orthorhombic Mo4Al3 (space group Fmmm) by r²SCAN+SOC => density of states within about 0.2 eV of the Fermi level 0.534 states/eV per atom
SrCaTi4O10 (space group P1), -3% biaxial strain in the (100) plane, other dimensions held by PBEsol (remark: doubtful) => hole mass (harmonic mean over directions) 1.181 m_e
tetragonal In4SbSe3 (space group I4/mmm), +0.5% biaxial strain in the (001) plane by PBEsol => density of states within about 0.2 eV of the Fermi level 0.362 states/eV per atom, energy relative to the unstrained cell 0.394 meV/atom, mean in-plane stress, positive in tension 0.591 GPa
orthorhombic ZnSiBiSb (space group I2_12_12_1) by MACE-MPA-0 (machine-learned potential) => lowest optical phonon at the zone centre (negative if imaginary) 38.19 cm⁻¹
MnRh2Pt6 (space group C2/m), on the lattice of MnRh2Ni6 by PBEsol => net moment 0.2 μB/atom
hexagonal Mn3Sn (space group P6_3/mmc) by LDA => density of states within about 0.2 eV of the Fermi level 1.421 states/eV per atom, spin polarisation near the Fermi level 66.02 %, largest spin moment on one atom 1.365 μB, magnetocrystalline anisotropy (positive for an easy axis) -0.139 meV/atom, magnetocrystalline anisotropy per volume (positive for an easy axis) -1.751 MJ/m³, orbital moment of the most magnetic element 0.006 μB; vs experiment: ordered moment 3 μB (for Mn, by neutron diffraction)
trigonal UBi2O6 (space group P-3m1), +2% biaxial strain in the (0001) plane by r2SCAN (remark: without LO-TO splitting) => top optical phonon 647 cm-1
orthorhombic HfZrCuAgSn4 (space group Pmm2) by vdW-DF3-opt2 => density of states within about 0.2 eV of the Fermi level 0.489 states/eV per atom
tetragonal Pd2NiIn (space group P4/mmm) by MS1 => density of states within about 0.2 eV of the Fermi level 0.665 states/eV per atom, mean Fermi velocity 3.177 10⁵ m/s, spin polarisation near the Fermi level -67.98 %, largest spin moment on one atom 0.776 μB
tetragonal gallium(III) sulfide (Ga2S3) (space group I4_1md), -1% uniaxial strain along [001] by HSE06 => volume 25 Å³/atom; vs experiment: unstrained Ga2S3 (Cc): volume 21.34 Å³/atom (294 K, diffraction)
triclinic C10H6Br2AgI4N2 (space group P-1) by r²SCAN+D3(BJ) (remark: doubtful: a missing or small moment may come from starting with too little spin, or none) => energy of formation 0.0 eV/atom
monoclinic HfTaSeTe3 (space group Pm), +2% biaxial strain in the (001) plane by N12 => calculated band gap 0.0 eV
MnSO4 (space group Cmcm), -2.4% biaxial strain in the (001) plane by r2SCAN => net moment 0.8 μB/atom
orthorhombic CoPdPt (space group Imm2) by PBEsol => volume 14 Å³/atom
trigonal Hf2C (space group P-3m1), on the lattice of Ta2C by HSE06 => density of states within about 0.2 eV of the Fermi level 0.360 states/eV per atom, mean Fermi velocity 4.574 10⁵ m/s, shear modulus (Hill average) 112.8 GPa, Young's modulus (Hill average) 296.6 GPa, elastic constant C11 519.2 GPa, elastic constant C12 120.6 GPa
Zn7Cu (space group Fmmm) by HSE12 => volume 15 Å³/atom
trigonal SnPb2STe2 (space group P-3m1) by PET-OMat-S (machine-learned potential) => shear modulus (Hill average) 20.93 GPa, Young's modulus (Hill average) 53.80 GPa, elastic constant C11 68.54 GPa, elastic constant C12 23.87 GPa, elastic constant C13 33.68 GPa, elastic constant C33 56.14 GPa
tetragonal HfTiNi2Cu2In2 (space group P-4m2), P-4m2 order with 67% unlike pairs by BEEF-vdW => density of states within about 0.4 eV of the Fermi level 0.828 states/eV per atom
monoclinic In2ScB2N5 (space group Cm) by PET-MAD-S 1.6 (machine-learned potential) => volume 11 Å³/atom
monoclinic Ga2Al3P5 (space group Cm) by SCAN+rVV10 => calculated band gap 1.9 eV
Ta2MoSiC4 (space group P3m1) by vdW-DF3-opt2 => volume 13 Å³/atom
rhombohedral SrLu2HfO6 (space group R-3), +2% biaxial strain in the (0001) plane by HSE06 => strain normal to the (0001) plane -1.014 %
LaRuOsSi2 (space group I-4m2) by AM05 (remark: doubtful: it includes the strain energy of another functional's geometry) => energy of formation -0.8 eV/atom
trigonal Hg3Se2Te (space group P31m) by PET-OMAD-S (machine-learned potential) => volume 31 Å³/atom